DFT results

Calculations on GdCr$_2$Si$_2$(100) (space group I4/mmm, tetragonal) (t$_{film}$ = 3.8 Å) with r2SCAN meta-GGA (remark: doubtful) yield a work function φ of 3.9 eV.

Calculations on SrMgAu(001) (space group Pnma, orthorhombic) (t$_{film}$ = 4.5 Å) with r2SCAN meta-GGA (remark: doubtful) yield a work function φ of 2.4 eV.

Calculations on YCuPb(10$\bar{1}$0) (space group P6$_3$mc, hexagonal) (t$_{film}$ = 15.8 Å) with r2SCAN meta-GGA yield a work function φ of 4.4 eV.

Calculations on PtAu(100) (space group Cmmm, orthorhombic) (t$_{film}$ = 8.3 Å) with HSEsol yield a work function φ of 5.1 eV.

With GGA-PBEsol, we obtain for the (110) surface of Fe3Co2Pd (space group P4/mmm) (3.8 Å film) a work function φ of 4.8 eV.

With DFT-LDA, we obtain for the (100) surface of ZrNb2N (space group P4/nmm) (6.6 Å film) a work function φ of 3.8 eV.

Calculations on the (11-20) surface of HfTiN (space group P3m1) (9.3 Å film) with r2SCAN meta-GGA yield a work function φ of 3.2 eV.

With SG4, we obtain for LaRu$_2$SiAs(100) (space group I4mm, tetragonal) (t$_{film}$ = 8.4 Å) a work function φ of 3.9 eV.

With GGA-PBEsol, we obtain for a neutral vacancy on the In sublattice in a sheet of indium monotelluride (periodic cell with 36 atoms) a work function φ of 5.3 eV.

Calculations on dihafnium nitride(010) (space group Pnnm, orthorhombic) (t$_{film}$ = 10.9 Å) with GGA-PBEsol yield a work function φ of 3.6 eV.

Calculations on MnPtCuAl(110) (space group F$\bar{4}$3m, cubic) (t$_{film}$ = 6.4 Å) with vdW-DF-cx yield a work function φ of 4.5 eV.

With WC, we obtain for Ag$_6$Cu(11$\bar{2}$0) (space group R$\bar{3}$m, rhombohedral) (t$_{film}$ = 7.1 Å) a work function φ of 4.1 eV.

Calculations on the (11-20) surface of Nb4InC2P (space group P-6m2) (4.8 Å film) with r2SCAN meta-GGA yield a work function φ of 3.9 eV.

With GGA-PBEsol, we obtain for WNi$_3$Zn$_2$(110) (space group P4/mmm, tetragonal) (t$_{film}$ = 11.3 Å) a work function φ of 4.7 eV.

Calculations on YZnGa$_3$(100) (space group I4mm, tetragonal) (t$_{film}$ = 10.4 Å) with DFT-LDA yield a work function φ of 4.3 eV.

With r2SCAN+SOC, we obtain for V$_9$Ir(110) (space group C2/m, monoclinic) (t$_{film}$ = 7.9 Å) a work function φ of 4.2 eV.

Calculations on LaRhPdSbAs(100) (space group P4/nmm, tetragonal) (t$_{film}$ = 13.4 Å) with TASK yield a work function φ of 3.8 eV.

With GGA-PBEsol, we obtain for a slab cut parallel to the (001) plane of MgZrSb (around 7 Å in thickness, indices relative to the ordered structure's axes, outermost Mg exchanged for Y) a work function φ of 2.7 eV.

With BEEF-vdW, we obtain for the (001) surface of Rh4InSe8 (space group F-43m) (10.5 Å film) a work function φ of 5.5 eV.

Calculations on La$_3$Rh$_2$CuIn$_3$(10$\bar{1}$0) (space group P$\bar{6}$2m, hexagonal) (t$_{film}$ = 19.5 Å) with r2SCAN meta-GGA yield a work function φ of 2.6 eV.

With rMS-RPBEl, we obtain for Bi substituting for Te (next to 2 V and 1 Zr) in a sheet of Zr$_2$VS$_4$Te$_2$ (1 out of 6) (remark: doubtful) a work function φ of 5.3 eV.

With BEEF-vdW, we obtain for the (010) surface of Ta2Nb3Ru (space group Cmmm) (13.6 Å film) a work function φ of 4.6 eV.

With HSEsol, we obtain for the (001) surface of MgScNi (space group Cmcm) (5.7 Å film) a work function φ of 3.7 eV.

With r2SCAN meta-GGA, we obtain for Ni$_2$Cu$_3$Al$_3$(10$\bar{1}$0) (space group P$\bar{6}$2m, hexagonal) (t$_{film}$ = 5.6 Å) a work function φ of 4.6 eV.

Calculations on titanium(10$\bar{1}$1) (space group P6/mmm, hexagonal) (t$_{film}$ = 15.9 Å) with r2SCAN+rVV10 yield a work function φ of 4.1 eV. Experiment gives Ti (P63/mmc) a work function of 4.33 eV.

Calculations on a (001) film of CaCo4Sn6 (about 9 Å thick (on the ordered crystal's own axes)) with DFT-LDA yield a work function φ of 4.8 eV.

With r2SCAN meta-GGA, we obtain for the (11-20) surface of Zr2VC (space group P63/mmc) (8.0 Å film) (remark: doubtful) a work function φ of 3.1 eV.

With r2SCAN+rVV10, we obtain for Fe$_3$As(0001) (space group P6$_3$/mmc, hexagonal) (t$_{film}$ = 6.3 Å) a work function φ of 4.6 eV.

Calculations on NbPdGa(110) (space group I4mm, tetragonal) (t$_{film}$ = 12.3 Å) with HSE06 hybrid DFT yield a work function φ of 4.3 eV.

Calculations on hafnium dodecaboride(001) (space group Fm$\bar{3}$m, cubic) (t$_{film}$ = 11.0 Å) with r2SCAN+rVV10 yield a work function φ of 5.3 eV.

Calculations on TaRuCoGa(110) (space group F$\bar{4}$3m, cubic) (t$_{film}$ = 4.3 Å) with HSE06 hybrid DFT (remark: doubtful) yield a work function φ of 4.3 eV.

With WC, we obtain for CaCuAl(100) (space group Pnma, orthorhombic) (t$_{film}$ = 14.0 Å) a work function φ of 3.5 eV.